According to BEEF-vdW, SbSeI (Pnma) has a V/N of 37 Å³ per atom. In the lab, it shows a volume of 31.15 Å³/atom (diffraction). According to revPBE, rutile OsO₂ has a V/N of 11 Å³ per atom. As measured, it has a volume of 10.75 Å³/atom (diffraction). According to AM05, monoclinic KCu₃S₂ (C2/m) has a V/N of 17 Å³ per atom. As measured, it has a volume of 18.23 Å³/atom (diffraction). According to r2SCANh, cubic Li₂Pt₃B (P4₃32) has a V/N of 13 Å³ per atom. Experiment gives Li2Pt3B (P4332) a volume of 12.84 Å³/atom (diffraction). According to BEEF-vdW, tetragonal SrMg₃SiN₄ (I4₁/a) has a V/N of 13 Å³ per atom. Experiment gives it a volume of 12.40 Å³/atom (293 K, diffraction). At the vdW-DF-cx level, hexagonal FeGe (P6/mmm) shows a V/N of 14 Å³ per atom. Experiment gives FeGe (P213) a volume of 12.89 Å³/atom (diffraction). At the PBEsol level, monoclinic KSi₂P₃ (C2/c) shows a V/N of 22 Å³ per atom. In the lab, KSi2P3 (C2/c) shows a volume of 22.44 Å³/atom (296 K, diffraction). At the BEEF-vdW level, Ti₂GeC MAX phase (P6₃/mmc) shows a V/N of 13 Å³ per atom. At the PBEsol level, cubic SrTiO₃ (Pm3̄m) shows a V/N of 12 Å³ per atom. In experiments on it, the volume is 11.91 Å³/atom (diffraction). According to SCAN, tetragonal BaMoO₄ has a V/N of 17 Å³ per atom. In the lab, it shows a volume of 16.67 Å³/atom (298 K, diffraction). At the PBE level, orthorhombic PtSi (Pnma) shows a V/N of 15 Å³ per atom. Measurements on it find a volume of 14.79 Å³/atom (diffraction). According to revPBE, orthorhombic PbB₄O₇ (Pmn2₁) has a V/N of 9 Å³ per atom. In experiments on PbB4O7 (Pmn21), the volume is 8.58 Å³/atom (293 K, diffraction).